Calculated properties

| compound | symmetry | system | functional | result | measured |
|---|---|---|---|---|---|
| BeCdSe2 | Cm, #8 | (010)-plane biaxial strain: -2.25% | r²SCAN | longest Cd–X distance (X = first-shell neighbor) 2.616 angstrom; strain perpendicular to the (010) plane 1.929 % | - |
| Ti4Rh3Au5 | C2/m | - | HSE06 | theoretical energy band gap 0.00 eV | - |
| manganese telluride (MnTe) | Cmc21, #36 | - | GGA-PBEsol | V/N 29.0 Å3/atom | MnTe (P63/mmc): volume = 26.62 Å³/atom (diffraction) |
| MgS | F-43m | - | PET-OMAD-S (machine-learned potential) | bulk elastic modulus 56 GPa | MgS (Fm-3m): bulk modulus = 78.9 GPa (powder, high-pressure equation of state) |
| TaTiMo2P4 | Amm2, #38 | - | GGA-PBEsol | bulk elastic modulus 206 GPa | - |
| HfTi2Li3 | P4/mmm, #123 | - | optB88-vdW | magnetic moment per atom 0.24 μB per atom | - |
| SnPtS4 | P-3m1, #164 | under uniaxial strain of +3% in the [1-100] direction | PBEsol on HSE06 bands + SOC | orientation-averaged electron mobility at 300 K 115.8 cm2/V·s; electron mobility along the stress direction at 300 K 160.1 cm2/V·s; mean transverse electron mobility (⊥ to the loading axis, 300 K) 93.67 cm2/V·s; isotropically averaged hole mobility (T = 300 K) 25.62 cm2/V·s; longitudinal hole mobility μh (along the stress, T = 300 K) 15.82 cm2/V·s; mean transverse hole mobility μh (⊥ loading axis, T = 300 K) 30.52 cm2/V·s | - |
| Cr2AlB | P63/mmc, #194 | under uniaxial strain of -0.8% in the [11-20] direction | HLE17 | electronic density of states near the Fermi level (within about 0.2 eV) 0.886 states/eV per atom | - |